{"compound": "CaGe2O5", "space_group": "C2/c, monoclinic", "method": "r2SCAN", "V/N [Å³/atom]": 11.0, "observed": "CaGe2O5 (P1): volume 11.28 Å³/atom (diffraction)"}
{"compound": "Co2Ni2Pt5 intermetallic", "space_group": "C2/m, monoclinic", "method": "r2SCAN", "V/N [Å³/atom]": 13.6}